Computed values

crystal	space group	theory	result	experimental value
Rb3Hg2Br5Cl2	I4/mmm	r2SCAN+rVV10	electron effective mass m* 0.37 m_e	-
monoclinic BiMnO3	C2/c, #15	HSE06	calculated Eg (direct) 1.70 eV; calculated band gap including spin-orbit coupling 1.63 eV	band gap 0.9 eV (monoclinic distorted perovskite, powder, soft X-ray emission and absorption)
HfCrC	P-62m	r2SCAN	absorption cross section per unit volume of a small sphere in water from 400 to 700 nm 11 μm²/μm³; absorption cross section per unit volume of a small sphere in water from 700 to 1350 nm 3.0 μm²/μm³	-
tetragonal La2RuIrB2N2	P-4m2, #115	r2SCAN	average interband ε₂ between 800 and 2500 nm 19	-
cubic Cu3ZnTe4	P-43m, #215	r2SCAN	ε1 at 633 nm -1.9; imaginary part of the relative permittivity at 633 nm 1.4	-
orthorhombic Hf3Rh5	Cmmm, #65	r2SCAN	average Bader volume of Hf 12.4 Å3; average Bader volume of Rh 18.3 Å3	-
orthorhombic MgRh6Zn5	Immm, #71	r2SCAN	Bader partial charge averaged over Mg sites 1.60 e; Bader partial charge averaged over Rh sites -0.62 e; Bader partial charge averaged over Zn sites 0.43 e	-
monoclinic La2Mg2Ru	C2/c, #15	r2SCAN	absorption cross section per unit volume of a small sphere in water from 400 to 700 nm 17 μm²/μm³; absorption cross section per unit volume of a small sphere in water from 700 to 1350 nm 6.2 μm²/μm³	-
trigonal Y3BiP2	P-3m1, #164	r2SCAN+rVV10	unscreened Drude plasma energy 2.79 eV; minimum principal-axis bare plasma energy ħω_p,min 1.69 eV; lowest bulk plasmon energy 15.86 eV; fraction of incident sunlight absorbed by an opaque specimen 61 %; luminous transmittance of a 10 nm thick film 36 %; spectral width of the indefinite-permittivity range 0.09 eV	-
Sn5Sb4As	I4/mmm	r2SCAN+rVV10	450 nm reflectance 84 %; 550 nm reflectance 82 %; 633 nm reflectance 82 %; 650 nm reflectance 82 %	-
rhombohedral LaBiO3	R-3, #148	r2SCAN	density of states effective mass for electrons 0.82 m_e; effective DOS Nc (T = 300 K) 1.9e+19 per cm³; spacing of the two lowest CBs 1.25 eV; hole effective mass 2.7 m_e; DOS effective mass m*_DOS (holes) 4.1 m_e; hole effective density of states (Nv) at 300 K 2.1e+20 per cm³	-
monoclinic NiSn3(PO4)4	Pm, #6	HSE06	calculated energy band gap 2.04 eV	-